First-principles data

Q: What does HSE06@PBE give for ε-gallium monotelluride [P-6m2]?
A: The calculated direct band gap is 1.032 eV.
In the lab, GaTe (P63/mmc) shows a smallest direct gap of 1.45 eV (film, optical transmission).

Task: estimate the LAK result for intermetallic Fe2Co3Pt3 [P4mm] (in the unit cell of Fe2Co3Ni3).
Answer: magnetic moment per atom 1.56 μ_B/atom

Task: estimate the MACE-MPA-0 (machine-learned potential) result for C1 N4 Ti5 [I4/m].
Answer: bulk modulus B0 273 GPa

Q: What does vdW-DF-cx give for MoWO5 [I4mm]?
A: The formation energy is -1.98 eV/atom.

Q: What does HSEsol give for C4 Ge1 Si3 [Cm]?
A: The calculated bandgap is 3.10 eV.

Task: estimate the GGA-PBEsol result for FeCoB2 [P21/m] (+1.5% uniaxial strain along [001]).
Answer: magnetic moment per atom 0.27 μ_B/atom

Task: estimate the r²SCAN result for tantalum niobium tungsten carbide (TaNbWC3) [P3m1] (uniaxial strain ε = -2.25% along [0001]).
Answer: calculated bandgap 0.00 eV

Q: What does GGA-PBE give for alpha-diplatinum silicide?
A: The unit-cell parameter a is 3.973 Å, the lattice parameter c is 6.034 Å, the crystallographic density Dx is 14.59 g/cc and the average nearest-neighbor distance ⟨dNN⟩ is 2.494 Å.
As measured, it has a = 3.933, c = 5.91 Å (α, ZrH2 type, at 34 at.% Si) and a density of 16.268 g/cm³ (X-ray).

Task: estimate the r²SCAN result for HfZrNi2Si4 [Pm] (remark: doubtful: it includes the strain energy of another functional's geometry).
Answer: formation energy -0.60 eV/atom

Task: estimate the PET-OMat-S (machine-learned potential) result for RuAl2 [I4/mmm].
Answer: bulk modulus B0 167 GPa

Q: What does PET-OMAD-S (machine-learned potential) give for hexagonal-diamond germanium [P6_3/mmc]?
A: The elastic stiffness c44 is 37.02 GPa.

Q: What does GGA-PBEsol give for iridium platinum palladium silicide (Ir2PtPdSi4) [Pm] (-2.4% biaxial strain parallel to (001))?
A: The unit-cell parameter a is 5.292 Å, the length of lattice vector b is 3.439 Å, the lattice parameter c is 6.161 Å, the crystallographic density Dx is 11.82 g/cc, the average nearest-neighbor distance ⟨dNN⟩ is 2.390 Å and the shortest Pt–neighbor distance in the first coordination shell is 2.387 Å.

Q: What does r²SCAN give for Al1 B1 N2 [P-3m1]?
A: The calculated direct band gap is 2.712 eV.

Task: estimate the PET-OMat-S (machine-learned potential) result for MnFe2Pt2Ni7 [Pmmm].
Answer: bulk modulus B0 172 GPa

Task: estimate the GGA-PBEsol result for ZnSiO3 [Cm] (-1% uniaxial strain along [001]).
Answer: strain energy per atom 0.276 meV per atom and uniaxial tensile stress (negative in compression) -0.808 GPa

Q: What does GGA-PBEsol give for Pb2 S1 Te1 [Pmm2] (under biaxial strain of +3% in the (100) plane, other dimensions fixed)?
A: The harmonic mean of the directional hole effective masses is 0.129 m0, the strain energy per atom is 14.79 meV per atom and the mean in-plane stress (negative in compression) is 2.394 GPa.

Task: estimate the GGA-PBEsol result for lanthanum iron aluminum oxide (La2FeAlO6) [Fm-3m] (6 GPa) (remark: doubtful: the cells may be in different spin or electronic states, so their differences needn't come from the stated change).
Answer: unit-cell parameter a 7.555 Å, crystallographic density Dx 7.034 g/cc, average nearest-neighbor distance ⟨dNN⟩ 2.026 Å, shortest La–neighbor distance in the first coordination shell 2.671 Å, longest La bond length in the first coordination shell 2.671 Å and volume strain εV -4.658 %

Q: What does GGA-PBEsol give for an ultrathin sheet of S1 Se1 W1 (+2% in-plane biaxial strain)?
A: The calculated bandgap is 1.47 eV.

Task: estimate the r²SCAN result for Hf4Ti3N7 [C2/m] (-1% uniaxial strain along [010]).
Answer: DOS within ~0.4 eV of EF 0.361 states/eV per atom, strain energy per atom 1.529 meV per atom and uniaxial tensile stress (negative in compression) -4.506 GPa

Q: What does GGA-PBE give for hafnium titanium oxide (HfTi3O8) [R-3m] (in the unit cell of HfZr3O8)?
A: The CBM effective mass is 1.23 m0.

Q: What does SevenNet-0+D3(BJ) (machine-learned potential) give for rubidium potassium tin oxide (RbKSn2O3) [R-3m] (under biaxial strain of +1% in the (0001) plane, other dimensions fixed)?
A: The wavenumber of the lowest-lying optical phonon at the Brillouin zone centre (negative if imaginary) is 25.72 cm⁻¹.

Task: estimate the GGA-PBE result for Al1 As1 B2 P2 [P3m1] (uniaxial strain ε = +1.2% along [0001]).
Answer: strain energy per atom 1.748 meV per atom and uniaxial tensile stress (negative in compression) 3.205 GPa

Task: estimate the DFT-LDA result for t-tellurium (uniaxial strain ε = -1.5% along [11-20]).
Answer: volume 31.9 Å3/atom
In the lab, unstrained Te (P3221) shows a volume of 33.77 Å³/atom (diffraction).

Q: What does GGA-PBEsol give for ZrReSi [P-62m]?
A: The DOS within ~0.2 eV of EF is 0.266 states/eV per atom.